Simulation summary

* BaSr3Sn4O12 in P4/mmm: hybrid DFT (HSE06) calculated band gap 2.93 eV
* AlGeTe2 in R-3m, on the lattice of InGeTe2: DFT (PBEsol) calculated band gap 0.00 eV
* gallium bismuthide in P4/nmm, on the lattice of InBi: hybrid DFT (HSE06) calculated band gap 0.00 eV
* Mn3Si in Pm-3n: hybrid DFT (HSE06) calculated band gap 0.00 eV [measured: Mn3Si (Fm-3m): band gap 0 eV (a metal, no gap)]
* Cs4AuCuAs2 in C2/m, at 6 GPa: DFT (PBEsol) calculated band gap 0.40 eV
* Sn2PtS3Se3 in Cm, +2% biaxial strain in the (001) plane: r2SCAN+rVV10 calculated band gap 0.97 eV
* CsBeAs in P-6m2: hybrid DFT (HSE06) calculated band gap 1.38 eV
* CsK3AuCl3 in Pm-3m: HISS+SOC calculated band gap 4.36 eV
* GaAl3As2Bi2 in Cm: vdW-DF2 calculated band gap 0.00 eV
* body-centered tetragonal zinc oxide, +2.4% uniaxial strain along [001], other dimensions held: GW (G0W0@PBEsol) calculated band gap 2.16 eV [measured: unstrained ZnO (P63mc): band gap 3.35 eV (300 K)]
* TlCl2Br in Cm, at 3 GPa: B1WC calculated band gap 2.86 eV
* Tl4As3Bi in Amm2: DFT (r2SCAN) calculated band gap 0.00 eV
* C2HgN2Te2 in P21/c: evGW@r2SCAN calculated band gap 3.85 eV
* Ti2RuAl3 in P3m1: hybrid DFT (HSE06) calculated band gap 0.00 eV
* PbLa2TiO6 in P2_1/c: DFT (PBEsol) calculated band gap 1.85 eV
* AlSiP in P3m1, -1.5% uniaxial strain along [0001]: DD-PBE0 calculated band gap 1.52 eV
* Sr6Bi3IBr2 in C2/m, +1.5% biaxial strain in the (001) plane: hybrid DFT (HSE06) calculated band gap 1.34 eV
* BaAuZnGe2 in I4mm: HSEsol+SOC calculated band gap 0.00 eV
* RbMg4As3 in P4/mmm: TASK calculated band gap 2.18 eV
* MgZnS2 in Pna2_1, +1% biaxial strain in the (001) plane, other dimensions held: DFT (PBEsol) calculated band gap 2.65 eV
* Bi3GaP4 in Pm: HSEsol+SOC calculated band gap 0.00 eV
* HfPd6Cd in P4/mmm, on the lattice of HfPd6In: hybrid DFT (HSE06) calculated band gap 0.00 eV
* W4S5Se3 in P3m1, at 0.5 GPa: GFN1-xTB (tight binding) (remark: doubtful: it relaxed to a cell whose proportions differ from the given one's by over 8%) calculated band gap 0.88 eV
* GeGaSbSe in P3m1: r2SCAN+D3(BJ) calculated band gap 0.52 eV
* α-vanadium pentoxide in Pmmn, +3% uniaxial strain along [010]: PBE0 calculated band gap 4.10 eV [measured: unstrained V2O5 (Pmmn): band gap 2.06 eV (powder, diffuse reflectance)]
* scheelite-type ScVO4 in I41/a, +1% biaxial strain in the (110) plane: DD-RSH-CAM calculated band gap 5.00 eV [measured: unstrained ScVO4 (I41/amd): optical gap 3.49 eV (77 K, lowest band of the luminescence excitation spectrum)]
* PbSiGe2 in Pmm2, on the lattice of SnSiGe2: GAM calculated band gap 0.00 eV
* Zr2ZnN in C2/m: r2SCAN+SOC calculated band gap 0.00 eV
* cadmium silicon arsenide in P-4m2: hybrid DFT (HSE06) (remark: doubtful) calculated band gap 0.29 eV [measured: CdSiAs2 (I-42d): band gap 1.6 eV]
* GeSi5 in I-4m2, at 1 GPa: DFT (LDA) calculated band gap 0.39 eV
* ZrCoSi in P4/nmm: DFT (r2SCAN) calculated band gap 0.00 eV
* KInSe2 in P-3m1: DD-r2SCANH calculated band gap 2.54 eV [measured: KInSe2 (C2/c): band gap 2.71 eV (film, UV/visible spectroscopy)]